Simulation summary

r2SCAN+U run on Ca2 Mo1 O6 Ta1 in P21/c finished: calculated smallest valence-to-conduction band separation at the same k-point = 2.74 eV
DFT-r2SCAN run on Ir3 Sn7 in Im-3m finished: volumetric mass density = 11.16 g/cm^3, energy relative to the most stable decomposition products = 23 meV per atom, cohesive energy = 4.67 eV per atom, electronic density of states at the Fermi level N(E_F) = 0.09 per eV per atom
r2SCAN+rVV10 run on Cl8 Sn1 Sr3 in I4/mmm finished: volumetric mass density = 3.32 g/cm^3, energy relative to the most stable decomposition products = 25 meV per atom, cohesive energy = 4.13 eV per atom
G0W0@r2SCAN, before the exciton run on Li3TaO4 in P2/c finished: calculated G₀W₀ quasiparticle gap (excitonic effects neglected) = 7.31 eV
DFT-r2SCAN run on Al1 K2 Na1 P2 in Ibam finished: bulk modulus K = 28 GPa
spin-polarised G0W0@HSE06 run on F8 Li2 Mn3 in R-3m, start: HSE06 finished: separation between the conduction band edge and the lowest unoccupied d level in G₀W₀ starting from HSE06 = 2.41 eV
a learned potential run on Co1 Mn1 Si2 in P21, pair: Co Mn finished: minimum ΔE_swap for one atom pair (MLIP energies and geometries, no DFT relaxation) = -0.06 eV, lowest alternative site-ordering energy with the crystal as zero, by MLIP on cells optimised with the MLIP and not DFT (smallest cells, or any cell when clearly below zero) = -19 meV per atom
r2SCAN+U run on rhombohedral BiFeO3 finished: bulk modulus K = 112 GPa [experiment: bulk modulus = 100 GPa (powder, synchrotron XRD in a diamond anvil cell at room temperature)]
DFT-r2SCAN run on Nd2 Si4 Th1(100) in Immm finished: work function = 3.12 eV
G0W0 with the Bethe-Salpeter equation (from r2SCAN) run on Ga2 O7 Si2 in P21/c finished: lowest G₀W₀-BSE excitation energy at Q = 0 = 6.64 eV, calculated binding energy of the exciton associated with the optical gap = 0.56 eV
r2SCAN+U run on Mn2 O7 Sb2 in C2/m finished: formation energy per atom = -1.70 eV per atom
DFT-r2SCAN run on Na2S4O6·2H2O in C2 finished: volume per atom = 13.3 Å3/atom
DFT-HSE06 run on Ba3 Ir1 O6 in C2/m finished: calculated electronic band gap = 1.95 eV
DFT-r2SCAN run on Al1 H6 Li3 in R-3 finished: volumetric mass density = 1.03 g/cm^3, cohesive energy = 2.57 eV per atom [experiment: density = 1.02 g/cm³]
DFT-r2SCAN run on Cu3ScSe3 in R-3, (0001) surface finished: valence band maximum below the vacuum level = 5.54 eV
DFT-r2SCAN run on N1 O1 Ti3 in R3c finished: shear modulus = 125 GPa, Young's modulus (Y) = 318 GPa